DFT results

formula & symmetry & case & functional & remark & result & experiment \\
\hline
β-PbO2 & P42/mnm & -3% uniaxial strain along [001] & SevenNet-l3i5 (machine-learned potential) & - & energy relative to the unstrained cell 6.370 meV/atom; uniaxial stress, positive in tension -4.683 GPa & - \\
BaMgOS & #63 & - & GGA-PBEsol & - & transverse speed of sound in a polycrystal 2.832 km/s; elastic Debye temperature 345.9 K & - \\
GaAlAsSb & #156 & - & PET-OMat-S (machine-learned potential) & - & shear modulus (Hill average) 31.84 GPa; Young's modulus (Hill average) 79.84 GPa; elastic constant C11 101.5 GPa; elastic constant C12 36.59 GPa; elastic constant C13 24.15 GPa; elastic constant C33 113.3 GPa & - \\
GaAlNP & #156 & - & PET-OMAD-S+D3(BJ) (machine-learned potential) & - & volume 14.6 Å³/atom & - \\
SnSi7 & #215 & - & GW (G0W0 from PBE) & - & calculated smallest direct gap 0.635 eV & - \\
tetragonal pentatantalum trisilicide & - & -0.8% biaxial strain in the (001) plane & GGA-PBEsol & - & volume 15.5 Å³/atom & unstrained Ta5Si3 (I4/mcm): volume 15.76 Å³/atom (diffraction) \\
W2Mo2SeTe7 & #156 & - & GLLB-SC & doubtful & hole mass (harmonic mean over directions) 0.653 m_e & - \\
Mg2ZnCd3SSe5 & P3m1 & - & GGA-PBE & - & volume 27.2 Å³/atom & - \\
TiSnS2Se2 & #12 & - & PBE+D3(BJ) & - & volume 22.2 Å³/atom & - \\
CaZn3Mn4O12 & #204 & - & PBE+U & - & net moment 0.60 μB/atom & - \\
Hg2Cd2S3Se & #156 & - & Stillinger-Weber (force field) & without LO-TO splitting & top optical phonon 360 cm-1 & - \\
Ge7Si3 & #160 & -3% uniaxial strain along [11-20] & GGA-PBEsol & - & lattice constant c 48.61 Å; density 4.584 g/cm³; mean distance to the nearest neighbour 2.393 Å; shortest distance from Ge to its first shell of neighbours 2.387 Å; longest distance from Ge to its first shell of neighbours 2.453 Å; mean transverse strain 0.598 % & - \\
Eu2Ge5N8 & #31 & - & PBE+U & - & volume 14.3 Å³/atom & - \\
Ru3MnO8 & C2/m & +3% biaxial strain in the (001) plane & GGA-PBE & - & density of states within about 0.4 eV of the Fermi level 0.595 states/eV per atom; spin polarisation near the Fermi level 3.40 %; largest spin moment on one atom 2.354 μB; energy relative to the unstrained cell 16.02 meV/atom; mean in-plane stress, positive in tension 8.374 GPa & - \\
Nb2O5 & P2/m & -1% uniaxial strain along [010] & GGA-PBE & - & hole mass (harmonic mean over directions) 1.905 m_e; energy relative to the unstrained cell 1.571 meV/atom; uniaxial stress, positive in tension -3.586 GPa & - \\
CsCl-type MgLu & - & - & r²SCAN & - & volume 25.6 Å³/atom & volume 25.33 Å³/atom (diffraction) \\